First-principles data

LAK gives anatase (titanium dioxide) a calculated lowest direct bandgap of 2.97 eV. Measurements on TiO2 (I41/amd) find a smallest direct gap of 3.5 eV (anatase). HSE06 with spin-orbit coupling gives Ba$_{3}$InS$_{4}$Cl in I4/mcm, No. 140 (using the r2SCAN-rVV10 relaxed structure) a calculated band gap of 3.83 eV. DFT (PBE) gives calcium tungstate (CaWO$_{4}$) in I4$_{1}$/a, No. 88 (remark: of the electrons alone, at long wavelengths) a real part of the refractive index of 1.93 and a birefringence Δn of 0.0142. Measurements on it find a refractive index of 1.92 (at 430 nm) and a size of the birefringence of 0.017 (scheelite, at 589 nm). optB88-vdW predicts that α-arsenic telluride in C2/m, No. 12 has a bulk modulus B of 26 GPa. As measured, it has a bulk modulus of 24 GPa (powder, high-pressure X-ray diffraction). r2SCAN with independent particles and HSE06's gap, where absorption reaches 1 per μm predicts that rhombohedral boron carbide (using the r²SCAN-relaxed structure) has a calculated optical gap E$_{opt}$ of 2.74 eV. Experiment gives it a band gap of 2.09 eV (optical measurements). QSGW with the vertex gives indium(III) telluride (In$_{2}$Te$_{3}$) in Imm2, No. 44 (using the r2SCAN-rVV10 relaxed structure) a calculated lowest direct bandgap of 1.21 eV. In experiments on In2Te3 (F-43m), the smallest direct gap is 1.14 eV (298 K). optB88-vdW predicts that monazite-type strontium chromate has a lattice parameter a of 6.757 Å, a cell parameter along the b axis of 7.415 Å, a unit-cell edge length c of 8.615 Å and a lattice angle β of 126.68 degrees. Experiment gives SrCrO4 (P21/c) a = 7.065, b = 7.376, c = 6.741 Å (monazite-type, P21/n setting, powder XRD, on the paper's own axes). DFT (PBEsol) gives skutterudite EuOs$_{4}$Sb$_{12}$ a cell volume per atom of 23.7 A^3/atom. r2SCAN meta-GGA gives YAG (YAG) a cell volume per atom of 10.8 A^3/atom. As measured, it has a volume of 10.83 Å³/atom (diffraction). B3LYP predicts that Ca3Cr2Si3O12 in Ia-3d has an isotropic shear modulus of 94.0 GPa, an E$_{iso}$ of 234 GPa, an isotropic Poisson ratio ν of 0.245, a second-order elastic constant C$_{11}$ of 298 GPa, a second-order elastic constant C$_{12}$ of 80.7 GPa and a second-order elastic constant C$_{13}$ of 80.7 GPa. Experimentally, Ca3Cr2Si3O12 (Ia-3d) has a shear modulus of 92 GPa (uvarovite garnet), a C11 of 304 GPa (uvarovite, garnet, single crystal, 298 K) and a C12 of 91 GPa (uvarovite, garnet, single crystal, 298 K). rev-vdW-DF2 gives perovskite samarium scandate (remark: 4f levels left out) a calculated band gap of 4.41 eV. Experiment gives SmScO3 (Pnma) a band gap of 5.55 eV (film, ellipsometry). B3LYP gives alpha-bismuth triborate (remark: it relaxed far from the starting structure) a calculated lowest direct bandgap of 6.00 eV. r2SCAN+D3 predicts that CeWO4Cl in Pc has an enthalpy of formation of -2.86 eV/atom. LAK gives δ-MoN in P63mc an enthalpy of formation of -0.42 eV/atom. In experiments on MoN (phase not stated), the formation enthalpy is -17 kcal/mol. revPBE+D3 predicts that RuIn3 in P42/mnm has a lattice parameter a of 7.014 Å and a unit-cell edge length c of 7.210 Å. As measured, it has a = 7.003, c = 7.247 Å (diffraction). BLYP gives Cu3N in Pm-3m a cell volume per atom of 14.7 A^3/atom. In the lab, it shows a volume of 13.87 Å³/atom (diffraction). LAK gives hexagonal yttrium manganite in P6$_{3}$cm, No. 185 a calculated band gap of 1.13 eV. In experiments on it, the optical gap is 1.35 eV (powder, absorption edge). r2SCAN+D3 gives mercuric sulfate (HgSO$_{4}$) in Pmn2$_{1}$, No. 31 a calculated band gap of 2.04 eV. In the lab, HgSO4 (Pmn21) shows a band gap of 4.13 eV (298 K, UV-Vis-NIR transmittance). r2SCAN0 gives Bi$_{7}$O$_{5}$F$_{11}$ in C2, No. 5 (remark: it relaxed far from the starting structure) a cell volume per atom of 14.7 A^3/atom. As measured, Bi7O5F11 (C2) has a volume of 14.85 Å³/atom (293 K, diffraction). B3LYP gives Ag$_{6}$Mo$_{10}$O$_{33}$ in P$\bar{1}$, No. 2 (remark: it relaxed far from the starting structure) a lattice parameter a of 7.617 Å, a cell parameter along the b axis of 8.670 Å, a unit-cell edge length c of 12.142 Å, an α of 91.04 degrees, a lattice angle β of 75.42 degrees and a γ of 77.79 degrees. r2SCAN0 predicts that rocksalt thulium monotelluride (4f electrons not frozen in the core) has an enthalpy of formation of -1.66 eV/atom. BLYP gives half-Heusler titanium cobalt antimonide a spin contribution to the Ti magnetic moment of 0.00 Bohr magnetons and a spin contribution to the Co magnetic moment of 0.00 Bohr magnetons. rev-vdW-DF2 predicts that calcite-type cadmium carbonate has an isotropic shear modulus of 34.3 GPa, an E$_{iso}$ of 92.3 GPa, an isotropic Poisson ratio ν of 0.345, a second-order elastic constant C$_{11}$ of 182 GPa, a second-order elastic constant C$_{12}$ of 94.0 GPa and a second-order elastic constant C$_{13}$ of 75.0 GPa. r2SCAN+rVV10 predicts that KAg$_{11}$V$_{4}$O$_{16}$ in Pbca, No. 61 has a cohesive energy per atom of 4.54 eV/atom.